Calculated properties

When CaFe4Sb12 (Im-3) is measured, a = 9.14 Å (powder, 3 K, diffraction). At the DFT (r2SCAN) level, CaFe4Sb12 (space group Im-3) shows a cell parameter a of 9.160 Å. At the BLYP level, neutral P on the Ga site (P$_{Ga}$) (site 3 of 3) in Ga$_{3}$Al$_{5}$N$_{7}$P (space group P3m1) (48-atom cell, from the pure elements) (remark: doubtful: it includes the strain energy of another functional's geometry) shows a formation energy of 3.18 eV. In the lab, LiMgPdSn (F-43m) shows a volume of 16.54 Å³/atom (diffraction). At the DFT (r2SCAN) level, LiMgPdSn (space group F$\bar{4}$3m) shows a mean atomic volume of 16.8 Å^3/atom. According to PET-OMAD-S (machine-learned potential), neutral Ta on the W site (Ta$_{W}$) in Ta$_{5}$W$_{2}$ (space group R$\bar{3}$m) (28-atom cell, W-rich) has a formation energy of 0.33 eV.